First-principles data

With rev-vdW-DF2, we obtain for AlP2N3 (#12) an atomic volume of 12.2 A^3/atom.
With LDA, we obtain for HfMoN2 (#164) (remark: doubtful) an average DOS within approximately ±0.2 eV of the Fermi level of 0.252 states/eV per atom.
With r2SCAN, we obtain for K2TaSbO6 (#225) (remark: doubtful) a hole effective mass mh* harmonically averaged over directions of 1.356 m₀.
With LDA, we obtain for ordered W0.5Mo0.5Se2 (#187) (under biaxial strain of +0.75% in the (0001) plane) an atomic volume of 19.6 A^3/atom.
Calculations on Cs2Pb2Cl3Br3 (P4mm) with HSE06@PBE yield a calculated Eg (direct) of 2.678 eV. Measurements on CsPbBr1.5Cl1.5 (alloy, Pnma) find a band gap of 2.72 eV.
Calculations on a 2D sheet of CrSBr (uniaxial strain of -2.4% in the sheet plane, transverse to the shortest primitive vector) with PBE+U yield a magnetization M of 1.00 μB/atom.
Calculations on Pb2ZrTiO6 (#25) (+4.5% biaxial (001) strain at constant perpendicular cell length) with r2SCAN (remark: doubtful: the cells may differ in a second way, such as a distortion that only some of them made, so their differences needn't come from the stated change) yield a hole effective mass mh* harmonically averaged over directions of 0.667 m₀.
With r2SCAN, we obtain for Si4GeSn3 (P2) a unit cell dimension a of 5.864 Å, a lattice parameter b of 5.919 Å, a cell length c of 5.876 Å, a density of 4.406 g/cm^3, an average nearest-neighbor distance ⟨dNN⟩ of 2.487 Å and a β (conventional cell) of 90.35 degrees.
Calculations on PdSb2S6 (#12) with SevenNet-l3i5 (machine-learned potential) (remark: doubtful: it includes the strain energy of another functional's geometry) yield a formation energy per atom of -0.08 eV/atom.
Calculations on CsCl-type AgLa (Pm-3m) (+2% biaxial strain in the (001) plane, other dimensions held) with r2SCAN yield an average DOS within approximately ±0.2 eV of the Fermi level of 0.883 states/eV per atom and a Fermi velocity averaged over the Fermi surface of 5.123 10⁵ m/s.
With PBE+U, we obtain for Na2FeS2O6 (#12) a unit cell dimension a of 9.309 Å, a lattice parameter b of 5.314 Å, a cell length c of 6.825 Å and a β (conventional cell) of 123.1 degrees.
Calculations on cubic Na3SbSe4 with GW (G₀W₀@PBE) yield a calculated Eg (direct) of 2.094 eV.
Calculations on Cs2LiSbI6 (#225) (under biaxial strain of -1.5% in the (001) plane) with r2SCAN yield an atomic volume of 42.5 A^3/atom.
With PBE, we obtain for cubic NaTaO3 (#221) an atomic volume of 12.6 A^3/atom. Measurements on it find a volume of 12.15 Å³/atom (diffraction).
With PBEsol, we obtain for a 2D sheet of Sn2GeSe6 a calculated Eg (direct) of 0.810 eV.
Calculations on Ag3CuNi2Sn2 (#115) (under biaxial strain of +0.8% in the (001) plane) with BLYP (remark: doubtful: it relaxed to a cell whose proportions differ from the given one's by over 8%) yield an average DOS within approximately ±0.2 eV of the Fermi level of 0.542 states/eV per atom, a strain energy of 0.081 meV/atom and a mean in-plane stress σ∥ (positive = tensile) of 0.134 GPa.